Calculated properties

Formula & Symmetry & System & Functional & Remark & Result & lab value \\
\hline
LiH₄PCO₃ & P2₁/c & - & HSE06+D3 & - & a 9.202 Å; cell parameter along the b axis 4.560 Å; cell parameter along the c axis 9.254 Å; mass density 1.757 g/cm³; average nearest-neighbor distance 1.278 Å; lattice angle β of the conventional cell 96.91 ° & a = 9.267, b = 4.604, c = 9.384 Å (single crystal, 85 K, single-crystal X-ray diffraction, on the paper's own axes) \\
SrZnO₂ (strontium zinc oxide) & P3₁21 & P_O defect, 1 in 18 & DFT (r2SCAN) & - & M_tot per cell 1 Bohr magnetons; largest atomic spin magnetic moment 0.377 Bohr magnetons & - \\
monoclinic InVO4 & C2/m & C substituting for O (site 4 of 5), 1 in 16 & mBEEF & doubtful: differences from other cells or methods may come from unequal k-meshes, smearings or other settings & largest atomic spin magnetic moment 0.752 Bohr magnetons & - \\
Sr₆MgAg & - & film with its surfaces parallel to the (100) planes, about 9 Å thick ({110} on the underlying tetragonal axes), with In for the outermost Mg & DFT (PBEsol) & doubtful & density of states N(E) averaged over approximately EF ± 0.2 eV 1.301 states/eV per atom & - \\